Compound, Space group, Method, Remark, V/N [Å³ per atom], observed
RbClO3 (rubidium chlorate), R3m, PBE0, -, 19.0, volume 17.51 Å³/atom (diffraction)
SbAs (antimony arsenide), R3m, vdW-DF3-opt2, -, 26.2, SbAs (R-3m): volume 25.35 Å³/atom (diffraction)
D8₈ Mn5Si3, -, MS2, -, 11.7, volume 12.44 Å³/atom (diffraction)
C15 V2Ta, Fd-3m, rVV10, -, 15.3, volume 15.29 Å³/atom (diffraction)
monoclinic boron trisulfide, -, r²SCAN-L, -, 20.8, volume 20.04 Å³/atom (diffraction)
Cd6Yb, I23, r2SCAN meta-GGA, -, 22.6, volume 22.76 Å³/atom (diffraction)
Co3S4, Fd-3m, "MACE-MPA-0 (a learned potential that was trained on PBE), at its own relaxed structure and not DFT's", -, 14.3, volume 14.84 Å³/atom (diffraction)
tetragonal tungsten silicide, I4/mmm, HSE06+D3, -, 12.9, volume 13.48 Å³/atom (diffraction)
BiTeI (bismuth tellurium iodide), P3m1, r2SCAN meta-GGA, -, 40.5, -
FeB-type lanthanum monosilicide, Pnma, r²SCAN0, -, 25.8, volume 25.16 Å³/atom (diffraction)
FeTe2O5Br, P21/c, HSE06+D3, D3 may have made this false, 16.3, "volume 16.67 Å³/atom (291 K, diffraction)"
rock-salt CsF, Fm-3m, revTPSS, -, 27.9, volume 27.11 Å³/atom (diffraction)
K2SO4, Pnma, HSEsol, -, 15.1, volume 15.50 Å³/atom (diffraction)
orthorhombic zinc silicon nitride, Pna21, r²SCAN+D3, -, 10.2, -
Cs2HgSn3S8, P212121, HSE06 hybrid DFT, -, 34.2, "volume 30.25 Å³/atom (293 K, diffraction)"
spinel iron thiochromite, Fd-3m, BEEF-vdW, -, 17.9, volume 17.83 Å³/atom (diffraction)